First-principles data

crystal & space group & measured & theory & cell volume per atom [Å3/atom] \\
\hline
Ta3As5 & Pmmm, orthorhombic & - & PBE & 17.3 \\
Co & Fd-3m & Co (Fm-3m): volume = 11.13 Å³/atom (diffraction) & SevenNet-l3i5 (machine-learned potential) & 11.5 \\